Computed values

Compound & Space group & measured & Theory & Compression modulus [GPa] \\
\hline
calcite-type aluminium orthoborate & R-3c & bulk modulus = 207.2 GPa (synchrotron powder XRD in a diamond anvil cell at room temperature) & GGA-PBEsol & 217 \\
Ta2RuAg & I4/mmm & - & PET-OMAD-S (machine-learned potential) & 216 \\
LiRhAl2 & Fm-3m & - & GGA-PBEsol & 129 \\
zinc-blende SiGe & F-43m & - & GGA-PBEsol & 82 \\
ScInN2 & R-3m & - & GGA-PBEsol & 196 \\
Zn2SSe & P3m1 & - & PET-OMAD-S (machine-learned potential) & 70 \\
InGaSbP3 & P3m1 & - & PET-OMAD-S (machine-learned potential) & 52 \\
Ti3SiRu4 & Im-3m & - & PET-OMAD-S (machine-learned potential) & 225 \\
Ti2CuAg & P4/mmm & - & PET-OMAD-S (machine-learned potential) & 121 \\
ScAl2GaN4 & R-3m & - & GGA-PBEsol & 239 \\
rock-salt ScN & Fm-3m & bulk modulus = 221 GPa (powder, synchrotron XRD in a diamond anvil cell to 53.9 GPa) & r²SCAN & 214 \\
antiperovskite Ca3GeN & - & - & GGA-PBEsol & 60 \\
La6AlInN2 & Fm-3m & - & GGA-PBE & 66 \\
TaZr2NbN4 & P-6m2 & - & PET-MAD-S 1.6 (machine-learned potential) & 239 \\
L12 Ag3Mg & Pm-3m & - & PET-OMAD-S (machine-learned potential) & 89 \\
Hf2TaC3 & P-3m1 & - & GGA-PBEsol & 285 \\
dilithium metasilicate & Cmc21 & - & GGA-PBEsol & 79 \\
HfTaCN & P4/mmm & - & PET-OMAD-S (machine-learned potential) & 272 \\
Sb2AlP3 & I-4m2 & - & PET-OMat-S (machine-learned potential) & 53 \\
B1 calcium monoselenide & - & bulk modulus = 51 GPa (equation of state) & GGA-PBEsol & 52 \\
TiMo & Pm-3m & - & GGA-PBEsol & 186 \\
InAlP2 & P3m1 & - & PET-OMAD-S (machine-learned potential) & 73 \\
GaB3P4 & P-43m & - & PET-OMAD-S (machine-learned potential) & 136 \\
Hf3ZrN4 & P-6m2 & - & r²SCAN & 272 \\